MgZnSi2As4 (I-4) / DFT (r2SCAN) / phonon thermal conductivity κph in the direction where it is highest, from the Boltzmann equation with r2SCAN at 300 K: 16.33 W/(m K)
yttrium borate (YBO₃) (R-3c) / r²SCANh / calculated energy band gap: 6.78 eV
Ca9Sn3Si4O16I8 (P1) / r²SCAN+rVV10 / bulk elastic modulus: 36 GPa
Ag2Ti2VO6(PO4) (Pna21) / r²SCAN+rVV10 / bulk elastic modulus: 64 GPa
HfTaPt₄ (Amm2), (010) surface / DFT (r2SCAN) / work function Φ: 5.10 eV
Ba₈Pb₃Bi₄PtO₂₄ (R-3) / r²SCAN+rVV10 / calculated energy band gap: 0.00 eV
aluminum vanadate (AlVO₄) (Cmm2) / a switching path (energies and Berry phases in r²SCAN+U) / intrinsic ferroelectric switching field Esw: 17.3 MV/cm
TlSbO₃ (P6₃22) / a photodiode's simulation (drift-diffusion, with HSE06's gap and AMSET on r²SCAN's bands) / bandwidth (BW) as a photodiode: 2.42 GHz / η × f_3dB: 2.42 GHz / photocurrent density at saturation: 255.4 A/cm² / quantum efficiency η at λ = 266 nm: 100 %
CrTiN₂ (Cmcm) / DFT (r2SCAN) / magnetic moment: 0.00 μ_B/atom
Sc₂Rh₄InAl (P4/mmm) / DFT (PBEsol) / magnetic moment: 0.00 μ_B/atom
ferrous metasilicate (FeSiO₃) (C2/c) / r²SCAN+U / calculated energy band gap: 2.60 eV
Sc₄Zr₂Tc₃Al₃ (P-3m1), (11-20) surface / DFT (r2SCAN) / γ_surf: 1.82 J/m2
PbLa₃TbSi₃O₁₃ (P6₃) / DFT (r2SCAN) (remark: 4f moments left out) / magnetic moment: 0.00 μ_B/atom
vanadium dioxide (VO₂) (P4₂nm) / DFT (r2SCAN) / formation enthalpy: -2.63 eV per atom [observed: VO2 (α): formation enthalpy -714.1 kJ/mol (298 K)]
dolomite (calcium magnesium carbonate) / DFT (r2SCAN) / bulk elastic modulus: 99 GPa [observed: bulk modulus 94.9 GPa (dolomite, ordered, single crystal, ultrasonic)]
NiMn₅N₅ (P4/nmm) / DFT (r2SCAN) / bulk elastic modulus: 190 GPa
AgGaAl₄ (R-3m) / revTPSS / mass per unit volume: 4.82 g/cm³ / Fermi-level density of states: 0.38 per eV per atom
Ga₄GeS₄ (I-4) / r²SCAN+rVV10 / magnetic moment: 0.00 μ_B/atom
CuZnAuSiTe₄ (I-4), temperature: 300 / Boltzmann equation in PET-MAD, on a structure that the potential relaxed and DFT didn't / mean phonon thermal conductivity κph at 300 K from the Peierls-Boltzmann equation with a learned interatomic potential: 0.95 W/(m K) / phonon thermal conductivity in the direction of highest conductivity at 300 K from Boltzmann transport calculations with an ML potential: 1.02 W/(m K) / κL along the lowest-κ direction at 300 K (MLIP, BTE): 0.81 W/(m K) / max-to-min anisotropy ratio of the phonon thermal conductivity at 300 K from BTE calculations with a machine-learned force field: 1.27 / directionally averaged lattice thermal conductivity κL of the isotopically pure crystal at 300 K from the phonon BTE with an ML potential: 0.96 W/(m K) / average fractional linewidth Γ/ω at T = 300 K from the phonon BTE with an ML potential: 5.06 %
RuSeS (P2₁3), temperature: 300 / hybrid DFT (HSE06) / component of the lattice thermal conductivity tensor along c at 300 K (DFT-HSE06, BTE): 30.88 W/(m K)
InAsTe₃ (C2/m) / r²SCAN+rVV10 / atomic volume: 30.2 Å^3/atom
Sc2TaMnC4 (P63/mmc) / DFT (r2SCAN) / magnetic moment: 0.00 μ_B/atom
Ca₂Pr₄Zn₃ (I4/mmm) / DFT (r2SCAN) / atomic volume: 30.6 Å^3/atom
NiAlSi (Ima2) / DFT (r2SCAN) / photon-energy span of the hyperbolic band: 0.00 eV / C* (CIE L*C*h): 3 / color coordinate L*: 77 / color coordinate a*: -2 / b* (yellowness/blueness): -2 / minimum plasma energy over polarizations: 5.53 eV